1. ZnS (No. 186), (0001) in-plane biaxial strain of -0.8%: PET-MAD-S 1.6+D3(BJ) (machine-learned potential) cell volume per atom 19.1 Å^3/atom [measured: unstrained ZnS (16-layer polytype, P63mc): volume = 19.78 Å³/atom (diffraction)]
2. Ba3ZrSn2O9 (Cmmm), -0.75% biaxial strain in the (001) plane: PBE cell volume per atom 14.7 Å^3/atom
3. B7N6P (I-4m2), +0.75% biaxial strain in the (001) plane: PET-OMAD-S (machine-learned potential) cell volume per atom 6.6 Å^3/atom
4. Fe3Ni2 (No. 123): PBEsol cell volume per atom 10.8 Å^3/atom
5. ordered ZnSe0.5Te0.5 (No. 160): LDA cell volume per atom 24.6 Å^3/atom
6. Sb4NI (No. 156): LDA cell volume per atom 25.4 Å^3/atom
7. ZnTe (R3m): PBE+D4 cell volume per atom 28.6 Å^3/atom [measured: ZnTe (F-43m): volume = 28.08 Å³/atom (diffraction)]
8. Rb2NiTe2 (No. 71), +1% strain applied along the [010] axis: MACE-MPA-0 (machine-learned potential) cell volume per atom 35.1 Å^3/atom
9. delta-SbNi3: MACE-MPA-0 (machine-learned potential) cell volume per atom 12.9 Å^3/atom [measured: volume = 13.02 Å³/atom (diffraction)]
10. SnPb5C4Ge2 (No. 156): MACE-MPA-0 (machine-learned potential) cell volume per atom 22.0 Å^3/atom
11. Na2ReMoO6 (No. 148): PBE cell volume per atom 11.7 Å^3/atom
12. SnSi3C2Ge2 (No. 6): PET-MAD-S 1.6 (machine-learned potential) cell volume per atom 15.7 Å^3/atom
13. LuTaO4 (P21): MACE-MPA-0 (machine-learned potential) cell volume per atom 11.8 Å^3/atom [measured: LuTaO4 (P2/c): volume = 11.92 Å³/atom (diffraction)]
14. Ti2HfMoC4 (C2/m), +2.4% uniaxial strain along [010]: PET-OMAD-S (machine-learned potential) cell volume per atom 10.6 Å^3/atom
15. ordered Mg0.5Zn0.5Te (No. 115): PBE cell volume per atom 32.3 Å^3/atom
16. antifluorite Mg2Ge (Fm-3m), at 1 GPa: PBE cell volume per atom 22.5 Å^3/atom
17. Hf2ZrNbO8 (No. 121): PBEsol cell volume per atom 10.8 Å^3/atom
18. In3PAs2 (No. 44): PET-OMat-S (machine-learned potential) cell volume per atom 28.5 Å^3/atom
19. C14 Laves phase TiFe2: EAM (force field) cell volume per atom 13.3 Å^3/atom [measured: volume = 12.89 Å³/atom (diffraction)]
20. IrCo2CuAl2 (P-4m2): PBEsol cell volume per atom 15.0 Å^3/atom
21. TiSi3O8 (No. 21): PBE cell volume per atom 9.5 Å^3/atom
22. Ga4As3N (No. 215): SevenNet-l3i5 (machine-learned potential) cell volume per atom 19.9 Å^3/atom
23. Al2GaP3 (No. 44): PBEsol cell volume per atom 20.4 Å^3/atom
24. VNi3Si8 (No. 65): PET-OMat-S (machine-learned potential) cell volume per atom 13.8 Å^3/atom